Calculated properties

Task: estimate the HSE12s result for NbO (niobium monoxide) (space group Pm-3m) (-1% uniaxial strain along [111]).
Answer: V/N 12 Å^3/atom
In experiments on unstrained NbO (Pm-3m), the volume is 12.44 Å³/atom (diffraction).

Q: What does MACE-MPA-0 (machine-learned potential) give for CoCu8 (space group I4/mmm)?
A: The V/N is 12 Å^3/atom.

Q: What does rev-vdW-DF2 give for ScHfIr2 (space group Fm-3m)?
A: The V/N is 17 Å^3/atom.

Task: estimate the PBEsol0 result for Ga4SiGe3O14 (space group R-3m).
Answer: calculated E_gap 3.5 eV

Q: What does PET-MAD-S 1.6 (machine-learned potential) give for ScGe (scandium monogermanide) (space group Cmcm)?
A: The V/N is 19 Å^3/atom.

Q: What does LDA give for HfPtSi (space group Imm2)?
A: The V/N is 16 Å^3/atom.
Measurements on HfPtSi (Pnma) find a volume of 15.91 Å³/atom (diffraction).

Q: What does PET-OMat-S (machine-learned potential) give for GaSb (gallium antimonide) (+2% biaxial strain in the (001) plane, other dimensions held)?
A: The E(ε) − E(0) is 7.226 meV atom⁻¹ and the average in-plane stress (tensile positive) is 1.772 GPa.

Task: estimate the r2SCAN result for V2InN (space group P63/mmc).
Answer: V/N 13 Å^3/atom